Computed values

Compound & Space group & Functional & Result & experimental value \\
\hline
PbSb2O6-type strontium metaantimonate & #162 & hybrid DFT (HSE06) & computed smallest direct gap 5.06 eV & - \\
perovskite caesium calcium chloride & - & hybrid DFT (HSE06) & computed smallest direct gap 7.06 eV & - \\
AgLiO$_2$ & #14 & hybrid DFT (HSE06) & computed smallest direct gap 2.43 eV & - \\
Mg$_2$Si$_5$N$_8$ & #9 & hybrid DFT (HSE06) & computed smallest direct gap 4.80 eV & - \\
ordered Mg$_{0.5}$Zn$_{0.5}$Se & #115 & hybrid DFT (HSE06) & computed smallest direct gap 2.94 eV & - \\
AgCu2AsS4 & I-42m & hybrid DFT (HSE06) & computed smallest direct gap 1.20 eV & - \\
AgLi$_2$F$_5$ & #15 & hybrid DFT (HSE06) & computed smallest direct gap 2.20 eV & - \\
Rb$_2$SiTe$_4$ & #14 & HSEsol & computed smallest direct gap 2.38 eV; mass density 4.36 g cm⁻³; energy relative to competing phases -10 meV per atom & - \\
Mg$_3$Ba$_2$H$_{10}$ & #12 & hybrid DFT (HSE06) & computed smallest direct gap 4.48 eV; computed energy gap including spin-orbit interaction 4.03 eV & - \\
BaSi$_7$P$_{10}$ & #1 & hybrid DFT (HSE06) & computed smallest direct gap 1.49 eV; computed energy gap including spin-orbit interaction 1.38 eV & - \\
Ag2ZrTeO6 & C2/m & hybrid DFT (HSE06) & computed smallest direct gap 3.48 eV & - \\
BaPtF6 & R-3 & hybrid DFT (HSE06) & computed smallest direct gap 4.95 eV; computed energy gap including spin-orbit interaction 4.65 eV & - \\
In$_2$MgSe$_2$S$_2$ & #166 & hybrid DFT (HSE06) & computed smallest direct gap 2.13 eV; computed energy gap including spin-orbit interaction 2.08 eV & - \\
Li3MoO4 & P-1 & hybrid DFT (HSE06) & computed smallest direct gap 2.09 eV; computed energy gap including spin-orbit interaction 1.97 eV & - \\
AlNaK$_2$P$_2$ & #72 & hybrid DFT (HSE06) & computed smallest direct gap 2.64 eV & - \\
barium divanadate & #2 & hybrid DFT (HSE06) & computed smallest direct gap 5.17 eV & band gap 3.09 eV (powder, UV-visible absorption edge) \\
FeAsS & P21/c & hybrid DFT (HSE06) & computed smallest direct gap 1.65 eV & band gap 0.78 eV \\
ZnCu$_2$SiSe$_3$S & #1 & hybrid DFT (HSE06) & computed smallest direct gap 2.15 eV & - \\
ordered BeSiAs$_{0.5}$P$_{1.5}$ & #5 & hybrid DFT (HSE06) & computed smallest direct gap 1.77 eV & - \\
GaCoNa$_2$O$_4$ & #7 & hybrid DFT (HSE06) & computed smallest direct gap 3.38 eV; mass density 3.71 g cm⁻³; energy relative to competing phases 45 meV per atom & - \\
Au$_2$Rb$_3$Br & #123 & hybrid DFT (HSE06) & computed smallest direct gap 2.48 eV & - \\
calcio-olivine (calcium orthosilicate) & - & hybrid DFT (HSE06) & computed smallest direct gap 6.06 eV & - \\
lithium hexafluoroplumbate(IV) & #162 & hybrid DFT (HSE06) & computed smallest direct gap 5.46 eV & - \\
Ag$_2$AsSe$_3$ & #2 & DFT (r2SCAN) & computed smallest direct gap 0.37 eV & - \\